At the DFT-PBEsol level, ZrTi2Pd5 (Imm2) shows a mean atomic volume of 15.8 Å3/atom. According to DFT-r2SCAN, Sn₂Ge₂SSe₃ (No. 65) has a mean atomic volume of 24.1 Å3/atom. According to MACE-MPA-0 (machine-learned potential), MgIr₂O₆ (No. 65) has a mean atomic volume of 11.1 Å3/atom. According to PET-OMat-S+D3(BJ) (machine-learned potential), Bi₄Se₃Te₃ (No. 160) has a mean atomic volume of 30.9 Å3/atom. At the DFT-r2SCAN level, BaSrRhH₅ (No. 44) shows a mean atomic volume of 15.0 Å3/atom. According to DFT (LDA), β-brass (CuZn) (Pm-3m) (-0.75% biaxial strain in the (111) plane) has a mean atomic volume of 11.6 Å3/atom. In the lab, unstrained CuZn (Pm-3m) shows a volume of 12.77 Å³/atom (diffraction). At the DFT (LDA) level, C₃H₂₀Cl₂N₂O₅Pt (No. 2) (at 1 GPa) shows a mean atomic volume of 7.5 Å3/atom. In the lab, C3H20Cl2N2O5Pt (P-1) at ambient pressure shows a volume of 9.32 Å³/atom (150 K, diffraction). According to DFT-PBEsol, LaAg₇O₁₂ (No. 204) has a mean atomic volume of 12.0 Å3/atom.